formula & symmetry & case & method & remark & total magnetic moment per atom [μ_B/atom] & observed \\
\hline
ScFe5 & P6/mmm & - & MS-B86bl & - & 1.84 & - \\
C15 UAl2 & - & uniaxially strained by +1% along [001] & PBEsol & - & 0.77 & - \\
CrRu5Si4 & P4/mmm & - & AM05 & not the ground state & 0.20 & - \\
Ti4Co3 & R-3 & - & optPBE-vdW & - & 0.17 & - \\
HoAs2O4Cl & P4/mmm & - & HSE06 & - & 0.50 & - \\
Ca2CrTaO6 & C2/m & - & OFR2 & - & 0.30 & - \\
CoNiPt2 & Pmmm & Pmmm order with 50% unlike pairs & PBEsol & - & 0.81 & - \\
Sc4RuCo & P4/mmm & - & PBEsol & - & 0.10 & - \\
Fe7SnAl4 & P-3m1 & in the Fe7GaAl4 lattice & HISS & - & 1.51 & - \\
Mn2GeI6 & P-31m & - & rev-vdW-DF2 & - & 1.11 & - \\
BaMoPO6 & P312 & - & WC & - & 0.11 & - \\
CuCo5 & Cmmm & - & PBEsol+SOC & - & 1.37 & - \\
α-Fe2O3 & R-3c & - & M06-SX & - & 2.00 & saturation moment per atom = 0.002 μB (α (hematite), in a saturating field, along perpendicular to [111], weak ferromagnetic moment of canted antiferromagnet) \\
Pt2Ti2MoWS12 & C2 & - & r2SCAN+rVV10 & - & 0.14 & - \\
UBiTe & P4/nmm & (001)-plane biaxial strain: +3% & HISS & - & 0.99 & unstrained UBiTe (P4/nmm): saturation moment per atom = 0.7333 μB (single crystal, along c, 2 K, VSM magnetisation against field) \\
Ca3Mn2FeO9 & P3m1 & in the Sr3Mn2FeO9 lattice & HSE06 & - & 0.27 & - \\
H2Mn2O3 & P-3m1 & - & HSE06 & not the ground state & 1.43 & - \\
FeS & P63/mmc & in the VS lattice & PBEsol+SOC & - & 1.10 & - \\
MnNi2Al & Cmmm & in the MnPt2Al lattice & HSE06 & - & 1.31 & - \\
NiWO4 & P2/c & spins up-up-down-down & HSE06 & - & 0.00 & - \\
TiVSn2S8 & P-3m1 & - & MS0 & - & 0.08 & - \\
Fe2Ni & Immm & - & v2-sregTM & - & 1.98 & - \\
TaOsAgO6 & P312 & (0001)-plane biaxial strain: -1% & OFR2 & - & 0.22 & - \\
WNb2Cr2N5 & Imm2 & - & TASK & - & 0.55 & - \\
SnVF5 & Immm & spins alternating (001) planes & r2SCAN & - & 0.00 & - \\
BaTi2AlO6 & Cm & - & HSE06 & - & 0.10 & - \\
MoPtCo6 & P4/mmm & - & LDA (VWN) & - & 0.73 & - \\
NbVO4 & Pmc21 & - & r2SCAN-L & - & 0.33 & - \\
Ag2MnSiS4 & I-42m & ferromagnetic alignment & LDA & - & 0.62 & - \\
Nb2MnFeIr2Al2 & P-4m2 & - & LDA & - & 0.10 & - \\
Sc5Co4Sn & P4/mmm & - & HSE06 & doubtful: it relaxed to a cell whose proportions differ from the given one's by over 8% & 0.19 & - \\
CoPd5 & R32 & at 3 GPa & rSCAN & - & 0.66 & - \\